First-principles data

crystal	space group	case	experiment	functional	mean atomic volume [Å^3/atom]
ordered PbGe₀.₂₅Si₁.₇₅	P3m1	at 4 GPa	-	PBEsol	23.7
AlAu₂	P6₃/mmc	-	-	EAM (force field)	17.4
Ni₃S	C2/m	at 5 GPa	-	PET-OMAD-S (machine-learned potential)	11.1
PdTiSc	P6̄2m	-	-	PET-OMat-S (machine-learned potential)	18.9
Mn₂YB₆	Immm	-	-	PBEsol	8.7
Ba₂SbBr	R3̄m	-	-	PBEsol+D3(BJ)	37.6
Au₃Ti	Pmmn	-	-	EAM (force field)	17.6
quaternary Heusler CoFeCrGe	-	ε_biax = +0.8% in the (001) plane	-	MACE-MPA-0 (machine-learned potential)	11.8
SnCuY₃Se₇	P6₃	-	-	PBEsol	23.2
SO3	P21/c	+1% uniaxial strain along [001]	unstrained SO3 (P21/c): volume 13.78 Å³/atom (diffraction)	SevenNet-0+D3(BJ) (machine-learned potential)	13.6
ordered WS₁.₅Se₀.₅	R3m	ε_biax = -2.4% in the (0001) plane	-	rVV10	18.6
Mo₃Cr₃Si₂	R3̄	+1% strain applied along the [11̄00] axis	-	CHGNet 0.3.0 (machine-learned potential)	13.4
Bi₄SrBaO₈	Cm	-	-	rev-vdW-DF2	18.8
Cu₅MgS₃Te₃	P3m1	-	-	MACE-MPA-0 (machine-learned potential)	22.3
MoGe2	P6222	-1.5% biaxial strain in the (0001) plane	unstrained MoGe2 (Pnma): volume 15.65 Å³/atom (diffraction)	r²SCAN	14.7
Ni₄Co₃RuGe₄	P3m1	-	-	PET-OMat-S (machine-learned potential)	12.1
AuPd₃Zr₄	Pm	-	-	r2SCAN+D3(BJ)-ATM	19.2
Al₃GaP₂As₂	Amm2	ε_biax = -1.6% in the (010) plane	-	r²SCAN	21.2
Nb₂Pb₂O₇	C2/m	-	-	HSE06	18.1
Mg₂SiO₄ (magnesium orthosilicate)	P3̄m1	ε_biax = -1.6% in the (0001) plane	unstrained Mg2SiO4 (Pnma): volume 10.37 Å³/atom (295 K, diffraction)	PBEsol	10.2
V₂CuSe₆	C2/m	-	-	rev-vdW-DF2	20.0
TiWCSi	R3m	-	-	r²SCAN	13.1
Cu₂NiIr	C2/m	ε_biax = -2% in the (100) plane	-	PBEsol	11.6
ordered Cd₀.₇₅Hg₀.₂₅Te	Amm2	-	-	PBEsol	34.3